Computed values

Within PBEsol, tetragonal Cu₂GaFeTe₄ [I-4, #82] is found to have a mean atomic volume of 26 Å³/atom.
Within LDA, orthorhombic MgRuSn [Pmmm, #47] is found to have a bulk modulus B_0 of 108 GPa.
Within r2SCAN, tetragonal MgAg₃ [I4/mmm, #139] is found to have a 300 K lattice-scattering resistivity in the basal plane of 2.993 μΩ·cm, a phonon-limited electrical resistivity ρ_c at room temperature of 2.814 μΩ·cm, an electron-phonon mass enhancement parameter λ of 0.195 and an average distance an electron travels between collisions at room temperature of 30.76 nm.
cubic CsCdCl3 [Pm-3m] was studied in evGW0@r²SCAN, where its calculated minimum direct band gap equals 5.080 eV. When CsCdCl3 (P63/mmc) is measured, the optical gap is 4.75 eV (optical absorption).
Within PBEsol, monoclinic ruthenium aluminide [P2/m, #10] (remark: doubtful: it relaxed to a cell whose proportions differ from the given one's by over 8%) is found to have a mean atomic volume of 13 Å³/atom. As measured, RuAl (Pm-3m) has a volume of 13.39 Å³/atom (diffraction).
Within PBEsol, hexagonal YScCS [P-6m2, #187] is found to have a ΔH_f of -1.3 eV per atom.
Within PBEsol, NbAs [P4/nmm] is found to have a lowest zone-center optical phonon frequency (negative if imaginary) of 115.8 1/cm, a 300 K lattice-scattering resistivity in the basal plane of 19.52 μΩ·cm, a phonon-limited electrical resistivity ρ_c at room temperature of 42.54 μΩ·cm, an electron-phonon mass enhancement parameter λ of 0.366 and an average distance an electron travels between collisions at room temperature of 7.705 nm. Measurements on NbAs (I41md) find a resistivity of 281 μΩ cm (polycrystal, 300 K, four-probe).
Within r2SCAN, Ti4GaN2S [P-6m2] is found to have an intrinsic resistivity at 300 K of 33 μΩ·cm.
Within HSE06, In5Ga2P5As2 [R3m] (at 2 GPa) (remark: without LO-TO splitting) is found to have an ω_max(Γ) of 382 1/cm.
Within PBEsol, herzenbergite (tin monosulfide) (under biaxial strain of +1.2% in the (010) plane) (remark: doubtful: it relaxed to a cell whose proportions differ from the given one's by over 8%) is found to have a lowest zone-center optical phonon frequency (negative if imaginary) of 37.06 1/cm, a κ_l,avg (300 K) of 1.972 W/(m K) and a Tr(κ_L)/3 at room temperature with zero isotopic mass variance of 2.008 W/(m K). When unstrained SnS (Pnma) is measured, the thermal conductivity is 1.23 W/(m K) (polycrystal, 295 K, less the electrons' part, laser flash).
Within PBEsol, orthorhombic Al₂Co₃RhNi₂ [Fmmm, #69] is found to have a net spin moment of 0.6 μ_B/atom.
Within MACE-MPA-0 (machine-learned potential), rhombohedral ZnCrF₆ [R-3, #148] (-1.2% [0001] uniaxial strain) is found to have a lowest zone-center optical phonon frequency (negative if imaginary) of 94.28 1/cm.
PdSe2 [P21/c] (-2% biaxial strain in the (001) plane) was studied in r²SCAN+rVV10, where its elastic strain energy equals 4.077 meV per atom and its average in-plane stress (tensile positive) equals -1.472 GPa.
Ni7Ag [Fm-3m] was studied in rev-vdW-DF2, where its net spin moment equals 0.5 μ_B/atom.
LaCu2Ge2 [I4/mmm] was studied in AM05, where its electronic density of states near the Fermi level (within about 0.2 eV) equals 0.283 states/eV per atom.
Within LDA, CdAl2Se4 [I-42m] is found to have a ΔH_f of -0.8 eV per atom.